Calculated properties

According to PBEsol, Al4CuRh in I422 (uniaxially strained by +1.2% along [001]) has a theoretical VBM–CBM gap of 0.0 eV.

At the LDA level, AsGaInN in R3m (pressure: 8 GPa) shows a theoretical VBM–CBM gap of 0.0 eV.

At the HSE06@PBE level, a sheet of WMoO6 (-1% uniaxial strain in its plane, at right angles to a shortest lattice vector) shows a theoretical VBM–CBM gap of 2.6 eV.

According to PBEsol, a sheet of TaMoS2Se2 (+2% biaxial strain in its plane) has a theoretical VBM–CBM gap of 0.0 eV.

According to HSE06@PBE, Mg6N2PSb in P4/mmm (uniaxially strained by -3.6% along [110]) has a theoretical VBM–CBM gap of 1.8 eV.

At the AM05 level, HfO6Sn2Zr in P4/mmm (at the lattice parameters of Pb2HfZrO6) shows a theoretical VBM–CBM gap of 1.8 eV.

According to r²SCAN, PtRu3Si5Ti in P4mm (at the lattice parameters of Ru3PtNiSi5) has a theoretical VBM–CBM gap of 0.0 eV.

According to SCAN, CaHfO6PbTi in I-4 has a theoretical VBM–CBM gap of 3.0 eV.

At the PBE0@PBE level, Ag3AsO3 in R3c ((0001) biaxial strain, ε = +2%) shows a theoretical VBM–CBM gap of 3.8 eV.

At the PBE level, Co6NbW in P-6m2 ((0001) biaxial strain, ε = -2.4%) shows a theoretical VBM–CBM gap of 0.0 eV.

According to r²SCAN, C2HfO8Sn in I-4m2 (pressure: 1.5 GPa) has a theoretical VBM–CBM gap of 3.9 eV.

According to LDA, Ge8SSe7 in Cm (-2.25% uniaxial strain along [010]) has a theoretical VBM–CBM gap of 0.7 eV.

According to LDA, In4AlSbPAs5 in Cm (remark: doubtful: the gap is so narrow that the bands may be crossed or inverted) has a theoretical VBM–CBM gap of 0.0 eV.

According to HSE06, PbCdTe2 in C2/m (-1.5% biaxial strain in the (001) plane) has a theoretical VBM–CBM gap of 0.3 eV.

When unstrained NiS (hexagonal NiAs-type, low-temperature phase, P63/mmc) is measured, the band gap is 0.15 eV (single crystal, optical reflectivity). According to RPBE, millerite (NiS) ((0001) biaxial strain, ε = -2%) has a theoretical VBM–CBM gap of 0.0 eV.

According to SCAN, Nb4AsP3 in Pmm2 (-2% biaxial strain in the (001) plane) has a theoretical VBM–CBM gap of 0.0 eV.

According to HSE06, AlO4Ta in P-4m2 (pressure: 4.5 GPa) has a theoretical VBM–CBM gap of 4.6 eV.

According to r²SCAN, AgCu2In in F-43m (pressure: 4 GPa) has a theoretical VBM–CBM gap of 0.0 eV.

As measured, unstrained S2W (3R, R3m) has an optical gap of 2.07 eV. According to PBE0, 3R-S2W ([1-100], [0001] shear strain component = +3.6%) has a theoretical VBM–CBM gap of 2.1 eV.

According to r²SCAN, KLaHf2O6 in Amm2 (at 8 GPa, started as Amm2) has a theoretical VBM–CBM gap of 4.1 eV.

According to HSE06@PBE, BeCl2 in P-3m1 has a theoretical VBM–CBM gap of 7.2 eV.

In experiments on unstrained InN (zincblende, F-43m), the band gap is 0.61 eV (direct). According to PBE, cubic InN ((111) biaxial strain, ε = +2%) has a theoretical VBM–CBM gap of 0.0 eV.

At the HSE06@PBE level, Bi2InGaO6 in P-6m2 (at 6 GPa) shows a theoretical VBM–CBM gap of 2.3 eV.

According to LDA, C2CrTi in R-3m ((0001) biaxial strain, ε = +1.6%) has a theoretical VBM–CBM gap of 0.0 eV.

According to PBEsol, GeInSr in Pnma has a theoretical VBM–CBM gap of 0.0 eV.

According to r²SCAN+rVV10, NbSi2Ti in Pmm2 has a theoretical VBM–CBM gap of 0.0 eV.

At the GFN1-xTB (tight binding) level, MoS8TaW2 in P3m1 (uniaxially strained by -1.5% along [1-100]) (remark: doubtful: it relaxed to a cell whose proportions differ from the given one's by over 8%) shows a theoretical VBM–CBM gap of 0.0 eV.

According to LDA, CuSn2Zn3 in Pmm2 (+1.5% biaxial strain parallel to (100), zero out-of-plane strain) has a theoretical VBM–CBM gap of 0.0 eV.

Experimentally, LaTe (NaCl type, Fm-3m) has a band gap of 0 eV (a metal, no gap). According to PBE, LaTe in P63/mmc has a theoretical VBM–CBM gap of 0.0 eV.

At the vdW-DF-cx level, Al4SSe2Te in P3m1 shows a theoretical VBM–CBM gap of 0.6 eV.

At the mBJ level, Cd3S4Zn in P3m1 ((0001) biaxial strain, ε = +2.4%) shows a theoretical VBM–CBM gap of 3.0 eV.

As measured, CuAlTe2 (I-42d) at ambient pressure has a band gap of 2.06 eV (approximate). According to B3LYP, CuAlTe2 in P3m1 (at 2 GPa) has a theoretical VBM–CBM gap of 0.2 eV.